PBE+D3(BJ) predicts that Mo3ReS5Se3 (Pm) has an average volume per atom of 17.9 Å³/atom. vdW-DF-cx predicts that ordered Sn0.375Ge0.625 (Pm, #6) (pressurized to 1 GPa) has an average volume per atom of 27.7 Å³/atom. PBEsol gives Pb3ZnS2Se2 (P3m1, #156) an average volume per atom of 30.4 Å³/atom. In experiments on unstrained AlCu (C2/m), the volume is 14.03 Å³/atom (diffraction). EAM (force field) predicts that eta2-AlCu (C2/m, #12) (uniaxial strain ε = +1.5% along [001]) has an average volume per atom of 13.5 Å³/atom. LDA predicts that MgZn5O6 (Cm, #8) (+1.6% biaxial strain parallel to (001)) has an average volume per atom of 11.7 Å³/atom. PBEsol predicts that In5N2Sb3 (R3m, #160) has an average volume per atom of 25.8 Å³/atom. r²SCAN gives ordered Ta0.2Nb0.8N (Amm2, #38) an average volume per atom of 10.9 Å³/atom. RPBE predicts that MnFeNi6 (P4/mmm, #123) has an average volume per atom of 11.6 Å³/atom. PET-MAD-S 1.6 (machine-learned potential) predicts that TaNSe (P2_1/c, #14) (uniaxial strain ε = -0.8% along [010]) has an average volume per atom of 14.7 Å³/atom. MEAM (force field) predicts that MnFeNi (I4mm, #107) (uniaxial strain ε = +1.5% along [001]) (remark: not the ground state) has an average volume per atom of 11.8 Å³/atom. SevenNet-l3i5 (machine-learned potential) gives BaNCOCl (P21/m) an average volume per atom of 20.3 Å³/atom. In experiments on HgTe (F-43m), the volume is 33.85 Å³/atom (diffraction). r²SCAN+D3(BJ) gives mercury telluride (P3_221, #154) an average volume per atom of 31.2 Å³/atom.